DFT results

1. rhombohedral CaYB2S6 (No. 148), at 1.5 GPa: DFT-r2SCAN lattice parameter a 6.137 Å, c-axis lattice parameter 20.37 Å, ρ_calc 2.571 g cm⁻³, ⟨dNN⟩ 1.994 Å, shortest Ca nearest-neighbour distance 2.801 Å, maximum distance from Ca to its first-shell neighbors 2.801 Å
2. orthorhombic LaZn2 (No. 74), -0.75% biaxial strain in the (010) plane: DFT-PBEsol lattice parameter a 4.570 Å, b-axis lattice constant 7.573 Å, c-axis lattice parameter 7.228 Å, ρ_calc 7.159 g cm⁻³, ⟨dNN⟩ 2.747 Å, shortest Zn nearest-neighbour distance 2.572 Å; vs observed: LaZn2 (Imma): a = 4.689, b = 7.638, c = 7.593 Å (diffraction, on the paper's own axes)
3. Fe3AlN4 (R3m), +2.4% biaxial strain in the (0001) plane: DFT-PBEsol lattice parameter a 3.081 Å, c-axis lattice parameter 28.49 Å, ρ_calc 5.328 g cm⁻³, ⟨dNN⟩ 1.828 Å, shortest Al nearest-neighbour distance 1.855 Å, maximum distance from Al to its first-shell neighbors 1.958 Å
4. rhombohedral Sn2PSe2 (No. 166), +1.6% uniaxial strain along [11-20]: r2SCAN+D3(BJ) lattice parameter a 3.872 Å, c-axis lattice parameter 27.95 Å, ρ_calc 5.795 g cm⁻³, ⟨dNN⟩ 2.713 Å, shortest Sn nearest-neighbour distance 2.705 Å, maximum distance from Sn to its first-shell neighbors 2.772 Å
5. trigonal In4Ga2P5As (No. 156), +1.5% uniaxial strain along [1-100]: DFT-HSE06 lattice parameter a 4.134 Å, c-axis lattice parameter 20.09 Å, ρ_calc 4.672 g cm⁻³, ⟨dNN⟩ 2.482 Å, shortest Ga nearest-neighbour distance 2.365 Å, maximum distance from Ga to its first-shell neighbors 2.493 Å
6. orthorhombic AgAu2Sn (No. 36): DFT-PBEsol lattice parameter a 3.157 Å, b-axis lattice constant 10.76 Å, c-axis lattice parameter 8.958 Å, ρ_calc 13.54 g cm⁻³, ⟨dNN⟩ 2.800 Å
7. ScTe4 (P4/mcc): DFT-r2SCAN lattice parameter a 6.432 Å, c-axis lattice parameter 7.788 Å, ρ_calc 5.724 g cm⁻³, ⟨dNN⟩ 2.913 Å
8. monoclinic C22F14 (No. 12): r2SCAN+D3(BJ) lattice parameter a 8.876 Å, b-axis lattice constant 7.641 Å, c-axis lattice parameter 13.04 Å, ρ_calc 2.023 g cm⁻³, ⟨dNN⟩ 1.324 Å, β angle of the conventional unit cell 100.2 °; vs observed: a = 8.956, b = 7.671, c = 13.26 Å (X-ray diffraction, on the paper's own axes)